{"compound": "orthorhombic GeSe₂", "space_group": "Ibam", "measured": "GeSe2 (amorphous): optical gap = 2.2 eV (optical absorption)", "method": "GLLB-SC", "calculated band gap [eV]": 1.4}
{"compound": "trigonal V₄TaHfN₆", "space_group": "P3m1", "method": "DFT-r2SCAN", "a [Å]": 2.994, "c lattice constant [Å]": 14.63, "crystal density [g/cm^3]": 9.460, "average nearest-neighbor distance [Å]": 2.102, "d_min(V–first shell) [Å]": 2.059, "largest V–ligand distance in the first coordination shell [Å]": 2.103}
{"compound": "cubic NbTiSrBaO₆", "space_group": "F-43m", "method": "DFT-PBEsol", "crystal density [g/cm^3]": 6.000, "average nearest-neighbor distance [Å]": 2.159, "a [Å]": 7.996, "avg. NN distance at the Nb site (6 neighbors) [Å]": 2.008}
{"compound": "tetragonal MoCrO₆", "space_group": "P4/mbm", "method": "PET-OMat-S (machine-learned potential)", "V/N [Å³ per atom]": 13}
{"compound": "tetragonal AlSc₂YN₄", "space_group": "I4/mmm", "method": "revPBE", "V/N [Å³ per atom]": 12}
{"compound": "HgPb3STe3", "space_group": "Pmm2", "method": "DFT-PBEsol", "formation energy [eV per atom]": -0.3}
{"compound": "trigonal Zn₂NBr", "space_group": "P3m1", "system": "on the lattice of Zn2NI", "measured": "unstrained Zn2NBr (Pna21): band gap = 3.28 eV", "method": "DFT-HSE06", "calculated direct gap Eg,dir [eV]": 1.210}
{"compound": "orthorhombic AlGa₂PAs₂", "space_group": "Imm2", "method": "BLYP+D3", "CBM effective mass [m₀]": 0.07}
{"compound": "trigonal PbSi₃C₄", "space_group": "P3m1", "system": "+1.5% uniaxial strain along [11-20], other dimensions held", "method": "MACE-MPA-0 (machine-learned potential)", "softest optical mode frequency at q = 0 (negative if unstable) [1/cm]": 87.71}
{"compound": "orthorhombic Ta₂NbHf₂C₅", "space_group": "Imm2", "system": "+0.75% shear strain between [100] and [001]", "method": "DFT-r2SCAN", "calculated band gap [eV]": 0.0}
{"compound": "rhombohedral GeS", "space_group": "R3m", "measured": "GeS (orthorhombic layered, Pnma): band gap = 1.69 eV (80 K, optical absorption)", "method": "DFT (LDA)", "calculated band gap [eV]": 0.2}
{"compound": "tetragonal CsS₂", "space_group": "I4/mmm", "method": "DFT-PBEsol", "V/N [Å³ per atom]": 33}
{"compound": "rhombohedral Zn₄PbSeTe₄", "space_group": "R3m", "method": "DFT-HSE06", "calculated band gap [eV]": 1.0}
{"compound": "Sr2HfNbO6", "space_group": "P4/mmm", "method": "SCAN", "near-Fermi-level density of states (DOS, window half-width ≈ 0.2 eV) [states/eV per atom]": 0.217}
{"compound": "monoclinic ZnCdS₂", "space_group": "Cm", "system": "+1% uniaxial strain along [001]", "method": "MACE-MPA-0 (machine-learned potential)", "strain energy [meV atom⁻¹]": 0.470, "uniaxial stress (tension positive) [GPa]": 0.660}
{"compound": "rhombohedral GaInSc₂Se₆", "space_group": "R3", "system": "+3% biaxial strain in the (0001) plane", "method": "DFT-r2SCAN", "V/N [Å³ per atom]": 25}
{"compound": "WSSe", "system": "sheet, -0.75% biaxial strain in its plane", "method": "DFT-PBE", "calculated direct gap Eg,dir [eV]": 1.801}
{"compound": "alpha-GeTe", "space_group": "R3m", "measured": "highest zone-centre phonon = 122 cm⁻¹ (rhombohedral, A1 mode, Raman)", "method": "DFT-PBEsol", "remark": "without LO-TO splitting", "ω_max(Γ) [1/cm]": 124}
{"compound": "NiAs-type CrSb", "system": "spins ferromagnetic", "measured": "CrSb (P63/mmc): ordered moment = 2.7 μB (for Cr, 298 K, neutron diffraction)", "method": "DFT-PBE", "near-Fermi-level density of states (DOS, window half-width ≈ 0.4 eV) [states/eV per atom]": 0.531, "electron spin polarization in an energy window around EF [%]": 30.06, "largest local spin magnetic moment μ_spin [Bohr magnetons]": 2.966}
{"compound": "monoclinic Mo₃WS₃Te₅", "space_group": "Cm", "method": "rVV10", "formation energy [eV per atom]": -0.4}
{"compound": "LiNbO3", "space_group": "P21/c", "system": "+3% uniaxial strain along [010]", "measured": "unstrained LiNbO3 (R3c): optical gap = 3.7 eV (single crystal)", "method": "r2SCANh", "calculated band gap [eV]": 4.6}
{"compound": "zinc-blende HgTe", "measured": "volume = 33.70 Å³/atom (diffraction)", "method": "DFT-PBEsol", "V/N [Å³ per atom]": 35}
{"compound": "trigonal Fe₅Mn", "space_group": "P-3m1", "system": "-1.5% biaxial strain in the (0001) plane", "method": "DFT-r2SCAN", "near-Fermi-level density of states (DOS, window half-width ≈ 0.2 eV) [states/eV per atom]": 0.514, "electron spin polarization in an energy window around EF [%]": 22.86, "largest local spin magnetic moment μ_spin [Bohr magnetons]": 2.383}
{"compound": "rhombohedral ZnCuO₂", "space_group": "R3m", "method": "DFT-PBEsol", "V/N [Å³ per atom]": 11}
{"compound": "trigonal Al₁₀TaNb", "space_group": "P312", "method": "DFT-PBEsol", "V/N [Å³ per atom]": 16}
{"compound": "Sr2SiN2Cl2", "space_group": "C2/m", "method": "DFT (LDA)", "CBM effective mass [m₀]": 0.42}
{"compound": "Sn3CdMgSe5", "space_group": "Cm", "method": "DFT (LDA)", "formation energy [eV per atom]": -0.5}
{"compound": "AlSb", "system": "nanosheet, -1.5% uniaxial strain in its plane, at right angles to a shortest lattice vector", "method": "DFT-PBEsol", "average nearest-neighbor distance [Å]": 2.787, "distance between the outermost atomic planes [Å]": 5.921, "d_min(Al–first shell) [Å]": 2.761, "largest Al–ligand distance in the first coordination shell [Å]": 2.813, "in-plane transverse strain [%]": 1.935}
{"compound": "hexagonal diamond Sn", "space_group": "P63/mmc", "method": "GFN1-xTB (tight binding)", "softest optical mode frequency at q = 0 (negative if unstable) [1/cm]": 22.20}
{"compound": "trigonal Cu₇MgS₆Se₂", "space_group": "P3m1", "method": "DFT-r2SCAN", "formation energy [eV per atom]": -0.4}
{"compound": "NaCuSe", "space_group": "P4/nmm", "system": "-1.2% uniaxial strain along [110]", "method": "PET-MAD-S 1.6 (machine-learned potential)", "softest optical mode frequency at q = 0 (negative if unstable) [1/cm]": 65.39}
{"compound": "rhombohedral InHg", "space_group": "R-3m", "system": "-0.75% biaxial strain in the (0001) plane", "measured": "unstrained InHg (R-3m): a = 3.576, c = 13.068 Å (diffraction)", "method": "DFT-PBE", "a [Å]": 3.655, "c lattice constant [Å]": 14.07, "crystal density [g/cm^3]": 9.649, "average nearest-neighbor distance [Å]": 3.155, "d_min(In–first shell) [Å]": 3.155, "largest In–ligand distance in the first coordination shell [Å]": 3.155}